At the SCAN level, Co4InBi in P-6m2 shows a total magnetic moment per atom of 0.8 μB per atom.
According to PBE+U, monoclinic O8 Os1 Re1 V2 in P2₁/m, No. 11 has a total magnetic moment per atom of 0.3 μB per atom.
According to r2SCAN meta-GGA, AlB2-type CrB₂ (pressurized to 8 GPa) has a total magnetic moment per atom of 0.7 μB per atom.
At the PBE+U level, K2NiAs2O7 in P21212 shows a total magnetic moment per atom of 0.2 μB per atom.
At the r2SCAN meta-GGA level, tetragonal Co3 Mn9 O16 in P-4m2, No. 115 shows a total magnetic moment per atom of 0.1 μB per atom.
At the LAK level, hexagonal Ge1 Pt4 V1 in P-6m2, No. 187 (-1.2% (0001) biaxial strain) shows a total magnetic moment per atom of 0.3 μB per atom.
At the WC level, FeTe in Fm-3m (remark: not the ground state) shows a total magnetic moment per atom of 1.4 μB per atom.
According to DFT (PBE), an atomically thin sheet of Al1 Br6 Cr1 has a total magnetic moment per atom of 0.4 μB per atom.
At the DFT (PBEsol) level, cubic In1 Mn1 Ni2 in Fm-3m, No. 225 (-0.8% (001) biaxial strain) shows a total magnetic moment per atom of 1.1 μB per atom. In the lab, unstrained In1 Mn1 Ni2 (Fm-3m) shows a saturation moment per atom of 1.028 μB (5 K, SQUID magnetometry).
At the DFT (PBE) level, Re3Fe3Pt2 in Amm2 shows a total magnetic moment per atom of 0.4 μB per atom.
At the DFT (PBE) level, hexagonal N1 Ti1 in P-6m2, No. 187 shows a total magnetic moment per atom of 0.2 μB per atom.
At the DFT (PBEsol) level, monoclinic Cr3 Se4 in C2/m, No. 12 (ferromagnetic order) shows a total magnetic moment per atom of 1.4 μB per atom.
At the DFT (PBEsol) level, orthorhombic Fe1 Nb1 O4 in Cmcm, No. 63 (using the FeVO₄ cell parameters) shows a total magnetic moment per atom of 0.7 μB per atom.
According to vdW-DF-cx, AlVTe4 in P-6m2 has a total magnetic moment per atom of 0.1 μB per atom.
According to DFT (PBEsol), EuGeSb2 in P3m1 has a total magnetic moment per atom of 1.9 μB per atom.
According to HSEsol, TiCr3O6 in R3 has a total magnetic moment per atom of 0.2 μB per atom.